First-principles data

We ran DFT-r2SCAN on Sc2TeSe (space group R-3m, #166) and found that its volume is 23 Å³/atom.
We ran HSE03 on Nd2AuZnSi2 (space group P-6m2) (remark: doubtful: the cell isn't fully relaxed) and found that its volume is 23 Å³/atom.
When CsRb2KS2 (space group P-4m2) (+1.2% uniaxial strain along [100]) is calculated with rev-vdW-DF2, the volume is 39 Å³/atom.
We ran MS2 on Na2CdZnP2 (space group P-6m2, #187) and found that its volume is 21 Å³/atom.
Experimentally, unstrained KNbO3 (Amm2) has a volume of 12.94 Å³/atom (diffraction). When orthorhombic potassium niobium oxide (+1.2% biaxial strain in the (001) plane) is calculated with DFT-PBEsol, the volume is 13 Å³/atom.
In experiments on BaTiO3 (R3m), the volume is 12.84 Å³/atom (diffraction). When rhombohedral BTO is calculated with DFT-r2SCAN, the volume is 13 Å³/atom.
When SrTiPt2Ga (space group I-4m2, #119) (-1% biaxial strain in the (001) plane) is calculated with DFT-r2SCAN, the volume is 20 Å³/atom.
When Nb2VCN2 (space group Amm2, #38) is calculated with DFT-PBEsol, the volume is 10 Å³/atom.
We ran DFT-HSE06 on Lu2FeZnO6 (space group R-3, #148) and found that its volume is 11 Å³/atom.
When Ag4ICl3 (space group Pm-3m, #221) is calculated with DFT-r2SCAN, the volume is 23 Å³/atom.
We ran PBEsol+D3 on GaAlAsSb (space group Pmm2, #25) (at 1.5 GPa) and found that its volume is 25 Å³/atom.
We ran PET-MAD-S 1.6 (machine-learned potential) on vacancy-ordered double perovskite cesium hafnium bromide and found that its volume is 36 Å³/atom.
We ran PBEsol+U+D3(BJ)-ATM on Cd6ZrO8 (space group Fm-3m, #225) and found that its volume is 13 Å³/atom.
As measured, CuAl2 (I4/mcm) has a volume of 14.96 Å³/atom (diffraction). When fluorite-type CuAl2 (space group Fm-3m) is calculated with r2SCAN+SOC, the volume is 16 Å³/atom.
We ran BEEF-vdW on ScIrRhGa (space group F-43m, #216) and found that its volume is 15 Å³/atom.
We ran DFT-HSE06 on Pt5Au (space group P4/mmm, #123) (-2.4% biaxial strain in the (001) plane) and found that its volume is 15 Å³/atom.
When TaWGeSi3 (space group P4mm, #99) is calculated with r2SCAN+SOC, the volume is 14 Å³/atom.
When Li2TlPO4 (space group I-42m, #121) (-0.5% uniaxial strain along [100]) is calculated with DFT-HSE06, the volume is 13 Å³/atom.
We ran r2SCAN+rVV10 on ZrNi2P2 (space group I4/mmm, #139) (+1% biaxial strain in the (100) plane) and found that its volume is 13 Å³/atom.
When CoCu2Pd2 (space group P3m1, #156) (at 16 GPa) is calculated with mBEEF, the volume is 13 Å³/atom.
When CdHg3Te4 (space group I-42m) (at 2 GPa) is calculated with LAK, the volume is 36 Å³/atom.
When BaCaS2 (space group R-3m, #166) is calculated with LAK, the volume is 28 Å³/atom.
When Zn5S3Te2 (space group C2, #5) (+3% uniaxial strain along [010]) is calculated with PET-OMat-S (machine-learned potential), the volume is 24 Å³/atom.
We ran DFT-HSE06 on K3Na6As2P (space group Immm, #71) and found that its volume is 24 Å³/atom.
We ran DFT (LDA) on NiNbTe (space group P3m1, #156) and found that its volume is 17 Å³/atom.
When MoSi2-type Au2Al is calculated with r2SCAN+SOC, the volume is 16 Å³/atom.
We ran SCAN+rVV10 on BaTiF6 (barium hexafluorotitanate) (space group Fm-3m, #225) and found that its volume is 22 Å³/atom.
We ran DFT-HSE06 on CaZn3SeTeS2 (space group Pmm2, #25) and found that its volume is 26 Å³/atom.
We ran DFT-PBEsol on Sc2AlC (space group P63/mmc) and found that its volume is 17 Å³/atom.
We ran DFT-r2SCAN on HgZnSe2 (space group P-4m2, #115) (at 4.5 GPa) and found that its volume is 24 Å³/atom.
When MgCd2Bi2 (space group P-3m1, #164) is calculated with MACE-MPA-0 (machine-learned potential), the volume is 29 Å³/atom.
When Hf3ZrPd2 (space group P4mm, #99) is calculated with DFT-HSE06, the volume is 20 Å³/atom.